PET-OMAD-S (machine-learned potential) gives Ge5C3 (space group P-43m) an average volume per atom of 14.3 Å³/atom.
PBEsol gives cesium hexafluoronickelate(IV) (space group Fm-3m) a crystallographic density D<sub>x</sub> of 4.210 g/cm3, a nearest-neighbor distance averaged over all atoms of 2.094 angstrom, a cell parameter a of 8.844 angstrom and an average of the 12 shortest interatomic distances from the Cs site of 3.155 angstrom. In the lab, it shows a = 8.92 Å (cubic).
PBEsol gives hexagonal lanthanum(III) oxide (under an applied pressure of 10 GPa) an average volume per atom of 14.8 Å³/atom. When La2O3 (Ia-3) at ambient pressure is measured, the volume is 18.62 Å³/atom (diffraction).
RPBE gives lanthanum(III) bromide (space group P6<sub>3</sub>/m) (using the LaCl<sub>3</sub> cell parameters) a stiffness matrix element C33 of 79.64 GPa, a stiffness matrix element C44 of 33.84 GPa, a Hill-averaged Poisson ratio of 0.336, a v<sub>L</sub> (polycrystal) of 3.762 km s⁻¹, a transverse wave speed c<sub>T</sub> in a polycrystalline solid of 1.868 km s⁻¹ and a Debye temperature from elastic constants of 203.7 K.